brownmillerite barium indium oxide, uniaxially strained by +0.5% along [001] by PBE => volume per atom 17.6 A^3/atom; vs measured: unstrained Ba2In2O5 (Ima2): volume = 16.97 Å³/atom (diffraction)